r2SCAN meta-GGA gives PdF3 (space group R-3c) a lattice constant a of 5.043 Å, a density of 5.196 g/cm³, a mean distance to the nearest neighbour of 2.009 Å, a shortest distance from Pd to its first shell of neighbours of 2.009 Å and a longest distance from Pd to its first shell of neighbours of 2.009 Å. Experimentally, it has a = 5.009, c = 14.118 Å (PdF3 type). r2SCAN meta-GGA predicts that Be4Mg2SeTe5 (space group Cm) (pressurized to 1 GPa) has a lattice constant a of 13.65 Å, a lattice constant b of 4.089 Å, a lattice constant c of 11.76 Å, a density of 4.506 g/cm³, a mean distance to the nearest neighbour of 2.424 Å and a shortest distance from Te to its first shell of neighbours of 2.394 Å. r2SCAN meta-GGA gives AlGa3AsSb3 (space group P3m1) a lattice constant a of 4.255 Å, a lattice constant c of 14.04 Å, a density of 5.101 g/cm³, a mean distance to the nearest neighbour of 2.583 Å, a shortest distance from Sb to its first shell of neighbours of 2.626 Å and a longest distance from Sb to its first shell of neighbours of 2.678 Å. HSE06 hybrid DFT gives GaNbO4 (space group C2/m) (+1.5% [100] uniaxial strain) a lattice constant a of 12.69 Å, a lattice constant b of 3.758 Å, a lattice constant c of 6.598 Å, a density of 5.036 g/cm³, a mean distance to the nearest neighbour of 1.875 Å and a shortest distance from O to its first shell of neighbours of 1.785 Å. As measured, GaNbO4 (C2/m) has a = 12.66, b = 3.792, c = 6.615 Å (diffraction, on the paper's own axes). r2SCAN meta-GGA predicts that W2Ru5Co (space group Amm2) has a lattice constant a of 4.292 Å, a lattice constant b of 5.422 Å, a lattice constant c of 9.374 Å, a density of 14.19 g/cm³ and a mean distance to the nearest neighbour of 2.646 Å. r2SCAN meta-GGA predicts that YIn5AlN7 (space group R3m) (+1% biaxial strain in the (0001) plane) has a lattice constant a of 3.306 Å, a lattice constant c of 55.51 Å, a density of 7.470 g/cm³, a mean distance to the nearest neighbour of 2.307 Å, a shortest distance from N to its first shell of neighbours of 2.196 Å and a longest distance from N to its first shell of neighbours of 2.363 Å. r2SCAN meta-GGA predicts that YLuAl2O6 (space group P-3m1) has a lattice constant a of 3.414 Å, a lattice constant c of 11.44 Å, a density of 5.954 g/cm³, a mean distance to the nearest neighbour of 1.927 Å, a shortest distance from Al to its first shell of neighbours of 1.810 Å and a longest distance from Al to its first shell of neighbours of 1.971 Å. GGA-PBEsol predicts that Ba2GaSe4 (space group P2_1/c) has a lattice constant a of 13.12 Å, a lattice constant b of 6.394 Å, a lattice constant c of 20.43 Å, a density of 5.280 g/cm³, a mean distance to the nearest neighbour of 2.629 Å and a β of the conventional cell of 104.3 °. Measurements on it find a = 13.239, b = 6.431, c = 20.643 Å (single crystal, single-crystal X-ray diffraction, on the paper's own axes). r2SCAN meta-GGA predicts that NiVO4 (space group Imma) (-1.2% equibiaxial strain in (001)) has a lattice constant a of 5.632 Å, a lattice constant b of 6.046 Å, a lattice constant c of 6.757 Å, a density of 5.013 g/cm³, a mean distance to the nearest neighbour of 1.771 Å and a shortest distance from Ni to its first shell of neighbours of 1.848 Å. HSE06 hybrid DFT predicts that CdHgS2 (space group Pna2_1) has a lattice constant a of 7.241 Å, a lattice constant b of 8.354 Å, a lattice constant c of 6.808 Å, a density of 6.083 g/cm³ and a mean distance to the nearest neighbour of 2.550 Å. r2SCAN meta-GGA predicts that Cs2Ag2ZrSe4 (space group C222) (C222 chemical order, 100% hetero-pairs) has a lattice constant a of 6.334 Å, a lattice constant b of 14.53 Å, a lattice constant c of 6.321 Å, a density of 5.074 g/cm³ and a mean distance to the nearest neighbour of 2.846 Å. r2SCAN meta-GGA predicts that Ti4GeC2P (space group P-6m2) (+0.5% [11-20] uniaxial strain) has a lattice constant a of 3.146 Å, a lattice constant c of 12.14 Å, a density of 5.080 g/cm³, a mean distance to the nearest neighbour of 2.263 Å, a shortest distance from Ge to its first shell of neighbours of 2.743 Å and a longest distance from Ge to its first shell of neighbours of 2.744 Å. GGA-PBEsol predicts that Ta3NbFe4Co4Ga4 (space group P-43m) (-1.5% equibiaxial strain in (111)) has a lattice constant a of 5.826 Å, a density of 11.54 g/cm³, a mean distance to the nearest neighbour of 2.505 Å, a shortest distance from Ga to its first shell of neighbours of 2.501 Å, a longest distance from Ga to its first shell of neighbours of 2.580 Å and a strain normal to the (111) plane of 1.224 %. r2SCAN meta-GGA predicts that CdBe7S5Se3 (space group P3m1) has a lattice constant a of 3.594 Å, a lattice constant c of 23.89 Å, a density of 3.559 g/cm³ and a mean distance to the nearest neighbour of 2.162 Å. GGA-PBEsol gives TeSe3O (space group P1) (pressurized to 1 GPa) a lattice constant a of 4.020 Å, a lattice constant b of 6.152 Å, a lattice constant c of 9.551 Å, a density of 5.540 g/cm³, a mean distance to the nearest neighbour of 2.255 Å and a shortest distance from O to its first shell of neighbours of 1.999 Å. r2SCAN meta-GGA predicts that TaMoNiAl9 (space group R3) (pressurized to 5 GPa) has a lattice constant a of 4.811 Å, a lattice constant c of 26.04 Å, a density of 5.521 g/cm³, a mean distance to the nearest neighbour of 2.644 Å, a shortest distance from Ta to its first shell of neighbours of 2.700 Å and a longest distance from Ta to its first shell of neighbours of 2.779 Å. r2SCAN meta-GGA gives AuNi2InSn4 (space group P-3m1) (-1% equibiaxial strain in (11-20)) a lattice constant a of 4.217 Å, a lattice constant c of 10.52 Å, a density of 9.176 g/cm³, a mean distance to the nearest neighbour of 2.626 Å, a shortest distance from In to its first shell of neighbours of 2.633 Å and a longest distance from In to its first shell of neighbours of 2.633 Å. r2SCAN meta-GGA predicts that SrCa5Ir2O12 (space group P1) has a lattice constant a of 6.584 Å, a lattice constant b of 6.592 Å, a lattice constant c of 6.601 Å, a density of 5.020 g/cm³ and a mean distance to the nearest neighbour of 2.062 Å. GGA-PBEsol gives Ti2Mn2Ir2GaSi (space group C222) (all spins aligned parallel) a lattice constant a of 5.901 Å, a lattice constant b of 5.905 Å, a lattice constant c of 5.917 Å, a density of 11.08 g/cm³ and a mean distance to the nearest neighbour of 2.548 Å. HSE06+D3 gives beta-oxygen (O) (remark: doubtful: two programs disagree under rVV10) a lattice constant a of 3.424 Å, a lattice constant c of 11.26 Å, a mean distance to the nearest neighbour of 1.210 Å, a shortest distance from O to its first shell of neighbours of 1.210 Å and a longest distance from O to its first shell of neighbours of 1.210 Å. When it is measured, a = 3.307, c = 11.256 Å (β). r2SCAN meta-GGA predicts that SnGe4Si7 (space group P3m1) (-1.5% equibiaxial strain in (0001)) has a lattice constant a of 3.898 Å, a lattice constant c of 19.60 Å, a density of 3.900 g/cm³, a mean distance to the nearest neighbour of 2.390 Å, a shortest distance from Sn to its first shell of neighbours of 2.522 Å and a longest distance from Sn to its first shell of neighbours of 2.590 Å. GGA-PBEsol gives NpCu4Al8 (space group I4/mmm) (+3% equibiaxial strain in (001)) a lattice constant a of 9.001 Å, a lattice constant c of 4.970 Å, a density of 5.832 g/cm³, a mean distance to the nearest neighbour of 2.636 Å, a shortest distance from Np to its first shell of neighbours of 3.119 Å and a longest distance from Np to its first shell of neighbours of 3.416 Å. rev-vdW-DF2 gives VSn3Se8 (space group P-3m1) (-2.25% equibiaxial strain in (0001)) a lattice constant a of 3.702 Å, a lattice constant c of 24.43 Å, a density of 5.949 g/cm³, a mean distance to the nearest neighbour of 2.667 Å, a shortest distance from Sn to its first shell of neighbours of 2.702 Å and a longest distance from Sn to its first shell of neighbours of 2.704 Å. r2SCAN meta-GGA predicts that SnGe4Se3Te2 (space group I4mm) (+2% equibiaxial strain in (110)) has a lattice constant a of 4.187 Å, a lattice constant c of 30.70 Å, a density of 5.563 g/cm³, a mean distance to the nearest neighbour of 2.680 Å, a shortest distance from Ge to its first shell of neighbours of 2.539 Å and a longest distance from Ge to its first shell of neighbours of 3.492 Å. r2SCAN+rVV10 predicts that Pb2Sn6Se7S (space group Cm) (-2% equibiaxial strain in (010)) has a lattice constant a of 12.43 Å, a lattice constant b of 8.583 Å, a lattice constant c of 8.452 Å, a density of 6.768 g/cm³, a mean distance to the nearest neighbour of 2.715 Å and a shortest distance from Se to its first shell of neighbours of 2.665 Å. r2SCAN meta-GGA gives Ta2Nb2C3 (space group C2/m) a lattice constant a of 10.39 Å, a lattice constant b of 3.141 Å, a lattice constant c of 5.440 Å, a density of 11.09 g/cm³, a mean distance to the nearest neighbour of 2.166 Å and a β of the conventional cell of 100.1 °. GGA-PBEsol gives Mn2Co3Al (space group Cmmm) (+1% [001] uniaxial strain) a lattice constant a of 3.938 Å, a lattice constant b of 11.82 Å, a lattice constant c of 2.870 Å, a density of 7.794 g/cm³, a mean distance to the nearest neighbour of 2.424 Å and a shortest distance from Al to its first shell of neighbours of 2.436 Å. r2SCAN meta-GGA gives orthorhombic Ni2Si (-1% [010] uniaxial strain) a lattice constant a of 4.971 Å, a lattice constant b of 3.657 Å, a lattice constant c of 7.022 Å, a density of 7.570 g/cm³, a mean distance to the nearest neighbour of 2.292 Å and a shortest distance from Si to its first shell of neighbours of 2.282 Å. When Ni2Si (orthorhombic Co2Si-type, Pnma) is measured, a = 7.061, b = 4.992, c = 3.741 Å (300 K, Pbnm setting, powder x-ray diffraction, on the paper's own axes). When unstrained Ni2Si (Pnma) is measured, the density is 7.44 g/cm³. GGA-PBEsol gives Fe3GaCd2 (space group P4/mmm) a lattice constant a of 2.717 Å, a lattice constant c of 11.58 Å, a density of 8.975 g/cm³ and a mean distance to the nearest neighbour of 2.635 Å. r2SCAN+D3(BJ) gives C6H12AgN2O8 (space group P-1) (-2.4% equibiaxial strain in (001)) a lattice constant a of 4.551 Å, a lattice constant b of 6.273 Å, a lattice constant c of 9.356 Å, a density of 2.247 g/cm³, a mean distance to the nearest neighbour of 1.157 Å and a shortest distance from N to its first shell of neighbours of 1.286 Å. r2SCAN meta-GGA gives Ge3Si2C (space group Cm) (pressurized to 12 GPa) a lattice constant a of 11.94 Å, a lattice constant b of 3.499 Å, a lattice constant c of 5.067 Å, a density of 4.953 g/cm³, a mean distance to the nearest neighbour of 2.075 Å and a shortest distance from Ge to its first shell of neighbours of 1.965 Å. rev-vdW-DF2 gives GeSb2S4 (space group R3m) (-0.8% equibiaxial strain in (0001)) a lattice constant a of 3.832 Å, a lattice constant c of 38.08 Å, a density of 4.572 g/cm³, a mean distance to the nearest neighbour of 2.654 Å, a shortest distance from S to its first shell of neighbours of 2.517 Å and a longest distance from S to its first shell of neighbours of 2.908 Å.